DFT results

Within HSE06, Cs2PoI6 (I4/m) (+3% biaxial strain in the (001) plane) is found to have a calculated energy gap of 2.0 eV. Within r2SCAN, RhCu2 (I4/mmm) is found to have a calculated energy gap of 0.0 eV. AsGa₂In₂Sb₃ (P4̄m2, no. 115) was studied in r2SCAN, where its calculated energy gap equals 0.0 eV. Within PBEsol, GaPt₃ (R3̄m, no. 166) is found to have a calculated energy gap of 0.0 eV. BeTe₄Zn₃ (R3m, no. 160) ([11̄00], [0001] shear strain component = +2.25%) was studied in PBEsol, where its calculated energy gap equals 1.6 eV. Within r2SCAN+D3(BJ), Ba3Lu4O9 (R32) (-2% biaxial strain in the (0001) plane) is found to have a calculated energy gap of 3.6 eV. Measurements on unstrained Ba3Lu4O9 (R3) find a band gap of 5.64 eV (powder, diffuse reflectance). Within HISS, B₂GeMgN₄ (I4̄2m, no. 121) (+1.2% strain applied along the [100] axis) is found to have a calculated energy gap of 5.2 eV. Within HSE06, CdPSb (C2, no. 5) is found to have a calculated energy gap of 0.8 eV. Within r2SCAN, L12 Co₃Pt is found to have a calculated energy gap of 0.0 eV. Within HSE06, AlKS₂ (Ama2, no. 40) is found to have a calculated energy gap of 4.2 eV. chalcopyrite P₂SiZn (I4̄2d, no. 122) was studied in HSE06, where its calculated energy gap equals 2.0 eV. Experimentally, P2SiZn (I-42d) has a band gap of 2.13 eV (77 K, pseudodirect or indirect, weak, E perpendicular to c, possibly defect-related, absorption). Within r2SCAN, HgPbS₂ (P3m1, no. 156) is found to have a calculated energy gap of 0.8 eV. Within r2SCAN, CHfSbTa (P6₃mc, no. 186) is found to have a calculated energy gap of 0.0 eV. Within r2SCAN, NiPtV₆ (Pm3̄, no. 200) (using the Ta₆NiPt cell parameters) is found to have a calculated energy gap of 0.0 eV. Pd2InAl (P4/mmm) was studied in WC+SOC, where its calculated energy gap equals 0.0 eV. Zr2S3Te (Pmn21) was studied in OFR2, where its calculated energy gap equals 0.0 eV.